Calculated properties

Y10Ge3Si3 (P-62m, hexagonal), uniaxial strain ε = -2.25% along [0001]
functional: DFT-r2SCAN
remark: doubtful: the average over energy may be far from the value at the Fermi level itself, and can even change the other way
density of states within about 0.4 eV of the Fermi energy: 0.546 states/eV per atom

Ti5Nb2N7 (C2/m)
functional: DFT-PBE
ΔH_f: -1.5 eV per atom

PbGeSi4N8 (F-43m, cubic)
functional: GFN1-xTB (tight binding)
m_e*: 0.37 m0

B2 MnNi (Pm-3m, cubic), under biaxial strain of +2% in the (001) plane
functional: DFT-r2SCAN
min. optical phonon freq. at Γ (imag. as negative): 250.1 1/cm

WZ indium(III) arsenide
functional: PET-MAD-S 1.6 (machine-learned potential)
Hill shear modulus: 26.85 GPa
modulus of elasticity (Hill average): 69.51 GPa
elastic constant C11: 94.28 GPa
elastic constant C12: 41.69 GPa
elastic constant C13: 30.85 GPa
elastic constant C33: 111.7 GPa
lab value: InAs (F-43m): shear modulus 28 GPa, Young's modulus 74 GPa

2H-gallium antimonide
functional: PBE+D3
ΔH_f: -0.2 eV per atom
lab value: GaSb (F-43m): formation enthalpy -41.8 kJ/mol (298 K)

titania (TiO2) (P3_121, trigonal)
functional: DFT-PBE
cell volume per atom: 20 Å3/atom
lab value: TiO2 (P42/mnm): volume 10.41 Å³/atom (diffraction)

Al2CS (P3m1, trigonal)
functional: DFT-PBEsol
ΔH_f: -0.5 eV per atom